DFT results

Crystal & Symmetry & Case & observed & Theory & Remark & Result \\
\hline
Cs₂PtBr₆ (cesium hexabromoplatinate(IV)) & Fm3̄m & - & refractive index 1.972 (powder, at 589 nm, grain immersion in white light) & DFT (PBE) & - & lowest zone-centre optic mode frequency (negative when imaginary) 31.28 cm-1; ⟨ε∞⟩ 3.497; long-wavelength index of refraction (isotropic average) 1.870; birefringence (ne − no) 0.000 \\
Ba2TiSnO6 & Fm-3m & - & - & DFT (PBEsol) & doubtful & lowest zone-centre optic mode frequency (negative when imaginary) 122.5 cm-1 \\
wurtzite gallium mononitride & P6₃mc & biaxially strained by +1.5% in the (0001) plane, cell otherwise fixed & unstrained GaN (P63mc): electronic permittivity 5.35, refractive index 2.6 (near the band-gap wavelength) & r²SCAN+D3(BJ)-ATM & - & lowest zone-centre optic mode frequency (negative when imaginary) 143.9 cm-1; ⟨ε∞⟩ 5.528; long-wavelength index of refraction (isotropic average) 2.351 \\
HfV₃Si₈ & Amm2 & - & - & PET-OMAD-S (machine-learned potential) & - & lowest zone-centre optic mode frequency (negative when imaginary) 138.4 cm-1 \\
InGaGe & P6₃/mmc & - & - & PET-OMat-S (machine-learned potential) & doubtful: it relaxed to a cell whose proportions differ from the given one's by over 8% & lowest zone-centre optic mode frequency (negative when imaginary) -54.28 cm-1 \\
HfTe2I2 & - & sheet & - & DFT (r2SCAN) & - & lowest zone-centre optic mode frequency (negative when imaginary) 41.32 cm-1 \\
In₄Ga₃As₇ & R3m & R3m-type order, 29% pairs of dissimilar atoms & - & SevenNet-l3i5 (machine-learned potential) & - & lowest zone-centre optic mode frequency (negative when imaginary) 25.76 cm-1 \\
AlBN₂ & P6̄m2 & - & - & PBE+D4 & - & lowest zone-centre optic mode frequency (negative when imaginary) -49.26 cm-1 \\
TaNb₂C₃ & R32 & - & - & PET-MAD-S 1.6 (machine-learned potential) & - & lowest zone-centre optic mode frequency (negative when imaginary) 153.5 cm-1 \\
chalcopyrite BeGeP₂ & - & - & - & PET-OMat-S (machine-learned potential) & - & lowest zone-centre optic mode frequency (negative when imaginary) 135.9 cm-1 \\
Ru₃Sb & Pm3̄m & - & - & DFT (PBE) & - & lowest zone-centre optic mode frequency (negative when imaginary) 40.50 cm-1 \\
ordered InSe₀.₅S₀.₅ & R3m & -0.75% uniaxial deformation along [0001] & - & PET-OMat-S+D3(BJ) (machine-learned potential) & - & lowest zone-centre optic mode frequency (negative when imaginary) 46.13 cm-1 \\
Zn₂PbGeO₆ & R3 & - & - & PET-OMAD-S (machine-learned potential) & - & lowest zone-centre optic mode frequency (negative when imaginary) 104.3 cm-1 \\
HgCd₂SSe₂ & Imm2 & - & - & PET-OMat-S (machine-learned potential) & - & lowest zone-centre optic mode frequency (negative when imaginary) 28.34 cm-1 \\
ordered SnS₀.₅Se₀.₅ & Pmn2₁ & - & - & DFT-LDA & - & lowest zone-centre optic mode frequency (negative when imaginary) 35.39 cm-1 \\
PdAg2Sn & Fm-3m & - & - & SevenNet-l3i5 (machine-learned potential) & - & lowest zone-centre optic mode frequency (negative when imaginary) 84.30 cm-1 \\
YScP₂ & P4/mmm & - & - & DFT (PBEsol) & - & lowest zone-centre optic mode frequency (negative when imaginary) 131.6 cm-1 \\
ordered Ti₀.₅Zr₀.₅S₂ & P3m1 & +1.5% uniaxial deformation along [112̄0] & - & PBE+D3(BJ) & - & lowest zone-centre optic mode frequency (negative when imaginary) -33.43 cm-1 \\
ordered Sn₀.₅Si₀.₅P & P3m1 & - & - & DFT (PBE) & - & lowest zone-centre optic mode frequency (negative when imaginary) 70.96 cm-1 \\
Ta₂Ru₃Co₃ & Pmmm & - & - & PET-OMat-S (machine-learned potential) & - & lowest zone-centre optic mode frequency (negative when imaginary) 101.0 cm-1 \\
CdHg₅Te₆ & C2 & - & - & PET-OMat-S (machine-learned potential) & - & lowest zone-centre optic mode frequency (negative when imaginary) 20.25 cm-1 \\
GeC (germanium carbide) & P6₃mc & lattice parameters set to SiC values & - & DFT (PBEsol) & - & lowest zone-centre optic mode frequency (negative when imaginary) 117.7 cm-1; ⟨ε∞⟩ 7.327; long-wavelength index of refraction (isotropic average) 2.707; birefringence (ne − no) 0.037 \\
RuNiSi₂ & P2₁ & biaxially strained by +1.6% in the (100) plane & - & PET-OMat-S (machine-learned potential) & - & lowest zone-centre optic mode frequency (negative when imaginary) 123.3 cm-1 \\
Cu₂GaScO₄ & P3̄m1 & - & - & DFT (r2SCAN) & - & lowest zone-centre optic mode frequency (negative when imaginary) 52.46 cm-1 \\
SrAl4 & I4/mmm & +3% uniaxial strain along [001] & - & PBE+D3(BJ) & - & lowest zone-centre optic mode frequency (negative when imaginary) 83.05 cm-1 \\
MoSTe & R3m & - & - & r²SCAN+rVV10 & - & lowest zone-centre optic mode frequency (negative when imaginary) 164.8 cm-1 \\
1T-niobium(IV) selenide & P3̄m1 & biaxially strained by -1.5% in the (0001) plane, cell otherwise fixed & - & r²SCAN+rVV10 & - & lowest zone-centre optic mode frequency (negative when imaginary) 153.7 cm-1 \\
cubic lanthanum aluminium oxide & Pm3̄m & sheared by +3.38% between the [001] and [110] axes & - & WC & - & lowest zone-centre optic mode frequency (negative when imaginary) 151.6 cm-1 \\
InGa₂Al₂N₅ & R3m & - & - & DFT (PBEsol) & - & lowest zone-centre optic mode frequency (negative when imaginary) 68.51 cm-1 \\
Ga₂S₃ (digallium trisulfide) & R3̄c & - & - & DFT (PBEsol) & - & lowest zone-centre optic mode frequency (negative when imaginary) 72.43 cm-1 \\
PdCo₃ & Cmmm & - & - & MACE-MPA-0 (machine-learned potential) & - & lowest zone-centre optic mode frequency (negative when imaginary) 67.79 cm-1 \\
Cs2ClBr & P4/mmm & +1.2% biaxial strain in the (001) plane & - & PBE+D3(BJ) & - & lowest zone-centre optic mode frequency (negative when imaginary) 35.17 cm-1 \\